Computed values

compound  symmetry  system  functional  remark  calculated band gap Eg [eV]  lab value
BaPt3  R-3m  (10-10) surface, 7.9 Å film  DFT (LDA)  -  0.00  -
orthorhombic Cu₂GeSSe₂(100) surface  Imm2  11.7-Å-thick slab  mBEEF  -  0.00  -
trigonal Rh₂Au₃Zn₄  P3̄m1  -  PBEsol+DMFT  -  0.00  -
monoclinic Al₄N₂AsP  Cc  -  HSE03  -  0.30  -
tetragonal Ni₄RhAl₅  P4/mmm  -  BEEF-vdW  -  0.00  -
monoclinic IrRuRh₃Pt₂  Cm  -  DFT-HSE06  -  0.00  -
B1 SrS(001) surface  -  17.9-Å-thick slab  revTPSS  -  2.53  bulk SrS (Fm-3m): band gap = 4.1 eV
tetragonal HfAuAg(110) surface  P4/mmm  7.5-Å-thick slab  SOGGA  -  0.00  -
BaAg2SiSe2Te2  Fmm2  (110) surface, 3.6 Å film  DFT-PBEsol  -  1.74  -
CoPt₂Ni₄  -  thin film exposing the (100) face, thickness t ≈ 8 Å (ordered-cell indices), Pd substitution at the outermost Pt sites  DFT-HSE06  -  0.00  -
Mg4Zr5  I4/mmm  (100) surface, 4.7 Å film  HSE12s  -  0.00  -
tetragonal Pb₂Sn₂S₃Se(110) surface  P4mm  14.7-Å-thick slab  HISS+SOC  -  0.77  -
trigonal InGaSe₂  P3m1  two-dimensional crystal, 2-layer slab  HSE06@PBE  -  1.75  -
tetragonal CaY₂As₂(100) surface  P4/mbm  7.8-Å-thick slab  v2-sregTM  doubtful: the gap is so narrow that the bands may be crossed or inverted  0.03  -
Ba6Pd2Zn  P-31m  (11-20) surface, 3.9 Å film  DFT-r2SCAN  -  0.00  -
triclinic Cs₂Hg₃Ge₂S₈(110) surface  P1̄  8.0-Å-thick slab  HSEsol  -  2.93  -
AuCu2  I4/mmm  (110) surface, 6.5 Å film  DFT-HSE06  -  0.00  -
W7Ni6  R-3m  (10-11) surface, 12.2 Å film  DFT-r2SCAN  -  0.00  -
rhombohedral V₂O₃  R3̄  -  HSE03  -  0.00  V2O3 (phase not stated): band gap = 0.6 eV (approximate, insulating phase below about 150 K)
tetragonal Rb₂Ba₂AsSb  P4mm  -  RS-DDH  -  1.41  -
monoclinic TiNb₂Mo₄Ag  C2/m  -  DFT-r2SCAN  -  0.00  -
NiAu5  C2/m  (100) surface, 13.1 Å film  DFT-r2SCAN  -  0.00  -
Ca2MgSe3  Immm  (100) surface, 8.1 Å film  DFT-HSE06  -  2.28  -
triclinic AgAu₃Hg₄Se₂S₂  P1  -  DFT-HSE06  -  1.06  -